When ordered Ga0.5Al1.5O3 in R-3 (ε_[0001] = +3%, uniaxial) is calculated with r2SCAN, the theoretical minimum direct band gap is 5.173 eV. Experiment gives Ga0.5Al1.5O3 (alloy, R-3c) a band gap of 7.88 eV (film, XPS energy-loss onset).
We ran GW (G0W0@PBE) on 3C-SiC in F-43m and found that its theoretical minimum direct band gap is 5.571 eV. When it is measured, the smallest direct gap is 6.0 eV (cubic, 300 K).
When SnSi2O6 in C222 (+3% [010] uniaxial strain, lateral dimensions fixed) is calculated with HSE06@PBE, the theoretical minimum direct band gap is 5.012 eV.
When silica in I41/amd is calculated with LDA, the theoretical minimum direct band gap is 7.258 eV. As measured, SiO2 (P42/mnm) has an optical gap of 8.75 eV (single crystal, 290 K, optical absorption threshold).
When ordered Ge0.125Si0.875 in Cmm2 (at 4.5 GPa) is calculated with mBJ, the theoretical minimum direct band gap is 0.964 eV.
When rubidium hexafluoroantimonate in R-3 (in the CsSbF6 lattice) is calculated with PBE, the theoretical minimum direct band gap is 4.164 eV.
We ran PBE on SnTiPb2O6 in Pmm2 ((001) in-plane biaxial strain of +0.5%) and found that its theoretical minimum direct band gap is 1.893 eV.
When Sn4Pt3PdTi4 in P-43m (applied [110]–[001] shear of +4.5%) is calculated with HSE06, the theoretical minimum direct band gap is 0.956 eV.